DFT results

Crystal, measured, Theory, Volume [Å³/atom]
hexagonal close-packed Ir, Ir (Fm-3m): volume = 14.15 Å³/atom (diffraction), MEAM (force field), 14.2